| Formula | Space group | System | measured | Functional | Remark | Result |
|---|---|---|---|---|---|---|
| MgZn2O3 | P-3m1 | (11-20) surface, 6.0 Å film | MgZn2O3 (alloy, P63mc): band gap = 3.99 eV (film, optical transmission) | HISS | - | calculated direct gap E_g,dir 3.045 eV |
| PdAu8 | - | (110) film, about 12 Å thick ({100} on the underlying cubic axes), with Li for the outermost Au | - | HSE06 | - | calculated bandgap 0.00 eV |
| ordered Hf0.5Zr0.5W2 | F-43m | - | - | optB88-vdW | - | formation energy per atom -0.17 eV atom⁻¹ |
| Fr2MgS2 | Ibam | neutral vacancy on the francium sublattice (V_Fr), 30 atoms/cell | - | HSE06 | doubtful: the k-mesh, or the interpolation on it, may be too coarse | calculated maximum bandgap in the neighbourhood of the Fermi energy 2.991 eV |
| Pb4SnS4Te(11-20) | R3m | film 6.3 angstroms in thickness | - | WC | doubtful: the cells may differ in a second way, such as a distortion that only some of them made, so their differences needn't come from the stated change | calculated direct gap E_g,dir 0.759 eV |
| Ca2MnBr6 | C2/m | two-dimensional (2D) nanosheet, 1 layer thick | - | HSE12s | - | calculated bandgap 5.34 eV |
| Cs3SO4F | P-43m | selenium substitutional on fluorine (Se_F), 1 in every 4 substituted | - | r2SCAN | - | ΔE_sub 6.04 eV |
| MgLaNO | Pmc21 | gold substitutional on magnesium (Au_Mg), 1 in every 8 substituted | - | LDA | - | calculated maximum bandgap in the neighbourhood of the Fermi energy 1.139 eV; calculated HOMO-LUMO gap 0.000 eV |
| ordered AlP0.25As0.25Sb0.5(11-20) | P3m1 | film 6.2 angstroms in thickness | - | HISS | - | ionisation energy 5.77 eV |
| fluorite-type platinum dialuminide | Fm-3m | gold substitutional on aluminum (Au_Al), 1 in every 16 substituted | - | r²SCAN+SOC | doubtful | ΔE_sub 1.58 eV |
| PdTa2Te6 | C2/m | - | - | rev-vdW-DF2 | doubtful: it includes the strain energy of another functional's geometry | formation energy per atom -0.27 eV atom⁻¹ |
| LuPd2Si2 | I4/mmm | gold substitutional on palladium (Au_Pd), 1 in every 10 substituted | - | HSE06 | - | electronic density of states near the Fermi level (within about 0.4 eV) 0.348 states/eV per atom |
| Nb8Au(100) | I4/mmm | film 19.3 angstroms in thickness | - | optB88-vdW | - | WF 4.04 eV |
| niobium gallium carbide MAX phase | P63/mmc | lithium substitutional on gallium (Li_Ga), 1 in every 8 substituted | - | r²SCAN+SOC | - | ΔE_sub 1.42 eV |
| Ca2Pd3Ga | R-3m | - | - | r2SCAN | - | electronic density of states near the Fermi level (within about 0.4 eV) 0.370 states/eV per atom |
| K2PdCdHgCl8 | Cm | - | - | MACE-MPA-0 (machine-learned potential) | - | highest Γ-point phonon frequency of the simulation cell 325.6 cm^-1 |